BeMgS₂ (space group I4̄2d) was studied in HSE06 hybrid DFT, where its volume equals 18 Å³ per atom.
Within r2SCAN meta-GGA, RuCoPS (space group Pmn2₁) (spin-unpolarized) is found to have a volume of 13 Å³ per atom.
Within r2SCAN meta-GGA, Zn5O4S (space group P63/mmc) is found to have a volume of 11 Å³ per atom.
Y₂Si₇O₂ (space group R3̄m) was studied in r2SCAN meta-GGA, where its volume equals 18 Å³ per atom.
Ti4CO2 (space group Cmmm) was studied in r2SCAN meta-GGA, where its volume equals 11 Å³ per atom.
CuNb₂Hf (space group P4₂/mmc) was studied in r2SCAN meta-GGA, where its volume equals 17 Å³ per atom.
Within DFT (PBEsol), Re₂WN (space group P6̄m2) is found to have a volume of 12 Å³ per atom.
Within optB86b-vdW, Ge2Te3 (space group P-3m1) is found to have a volume of 27 Å³ per atom.
MgP4Te (space group P21) was studied in r2SCAN+rVV10, where its volume equals 25 Å³ per atom.
chalcopyrite zinc silicon arsenide was studied in r2SCAN+rVV10, where its volume equals 21 Å³ per atom.
Within r2SCAN+U, GaFe₇Ba₈Si₄O₂₈ (space group P1) is found to have a volume of 16 Å³ per atom.
InSb₂S₄Cl (space group C2/m) was studied in r2SCAN+rVV10, where its volume equals 31 Å³ per atom.
Within r2SCAN+rVV10, tetraarsenic tetrasulfide (space group I4̄2m) is found to have a volume of 26 Å³ per atom. In the lab, As4S4 (P21/c) shows a volume of 24.97 Å³/atom (293 K, diffraction).
Within r2SCAN meta-GGA, Bi₄AuCu₂ThLaBa (space group Cc) is found to have a volume of 27 Å³ per atom.
Within r2SCAN meta-GGA, NiRuAl2 (space group P4/mmm) is found to have a volume of 12 Å³ per atom.
Bi₆Cd (space group R3̄) was studied in r2SCAN+rVV10, where its volume equals 32 Å³ per atom.
CrPdLiO₄ (space group Imma) was studied in r2SCAN+U, where its volume equals 11 Å³ per atom.
BiGeSbO₅ (space group Cc) was studied in r2SCAN+rVV10, where its volume equals 14 Å³ per atom.
Within r2SCAN meta-GGA, AlHo₂ (space group Pnma) is found to have a volume of 26 Å³ per atom.
Within r2SCAN meta-GGA, ordered CdSn₀.₅Ge₀.₅P₂ (space group I4̄) is found to have a volume of 24 Å³ per atom.
Within rev-vdW-DF2, Pd₂Li₃ (space group R3̄m) is found to have a volume of 14 Å³ per atom.
Within r2SCAN meta-GGA, Re₄CaSi₂ (space group Cmmm) is found to have a volume of 17 Å³ per atom.
Within r2SCAN meta-GGA, ScGaO3 (space group Pbcn) is found to have a volume of 12 Å³ per atom.
Within r2SCAN+rVV10, magnesium polonide (space group P6₃/mmc) is found to have a volume of 28 Å³ per atom.